B1 NY
functional: WC
longitudinal acoustic velocity (polycrystalline average): 7.583 km/s
transverse sound velocity v_t of the polycrystalline aggregate: 4.642 km/s
Debye temperature Θ_D from the average sound velocity: 627.6 K

GeSi5Sn2 (P1)
functional: PBEsol
longitudinal acoustic velocity (polycrystalline average): 5.740 km/s
transverse sound velocity v_t of the polycrystalline aggregate: 3.333 km/s
Debye temperature Θ_D from the average sound velocity: 383.6 K

Ni5Ti (F-43m)
functional: SevenNet-l3i5 (machine-learned potential)
longitudinal acoustic velocity (polycrystalline average): 6.390 km/s
transverse sound velocity v_t of the polycrystalline aggregate: 3.057 km/s
Debye temperature Θ_D from the average sound velocity: 450.3 K

Sr2ScAgO6 (Fm-3m)
functional: MACE-MPA-0 (machine-learned potential)
longitudinal acoustic velocity (polycrystalline average): 6.007 km/s
transverse sound velocity v_t of the polycrystalline aggregate: 3.198 km/s
Debye temperature Θ_D from the average sound velocity: 447.0 K

Heusler AlRu2Ti (Fm-3m)
functional: MACE-MPA-0 (machine-learned potential)
longitudinal acoustic velocity (polycrystalline average): 6.475 km/s
transverse sound velocity v_t of the polycrystalline aggregate: 3.599 km/s
Debye temperature Θ_D from the average sound velocity: 492.3 K

rock-salt CuO
functional: SevenNet-l3i5 (machine-learned potential)
longitudinal acoustic velocity (polycrystalline average): 5.627 km/s
transverse sound velocity v_t of the polycrystalline aggregate: 2.279 km/s
Debye temperature Θ_D from the average sound velocity: 362.6 K
observed: CuO (C2/c): Debye temperature = 390 K (calorimetric, low-temperature heat capacity)

L12 Ni3Sn (Pm-3m)
functional: SevenNet-l3i5 (machine-learned potential)
longitudinal acoustic velocity (polycrystalline average): 5.051 km/s
transverse sound velocity v_t of the polycrystalline aggregate: 2.501 km/s
Debye temperature Θ_D from the average sound velocity: 356.1 K

perovskite-type BCeRh3
functional: PBEsol
longitudinal acoustic velocity (polycrystalline average): 5.263 km/s
transverse sound velocity v_t of the polycrystalline aggregate: 2.440 km/s
Debye temperature Θ_D from the average sound velocity: 334.9 K